Simulation summary

According to EAM (force field), Fe₁₀CoPd (space group C2/m, monoclinic) has a volume per atom of 12 Å³/atom.

At the r2SCAN+D3(BJ) level, NpOI (space group P4/nmm, tetragonal) shows a volume per atom of 25 Å³/atom. When it is measured, the volume is 25.14 Å³/atom (diffraction).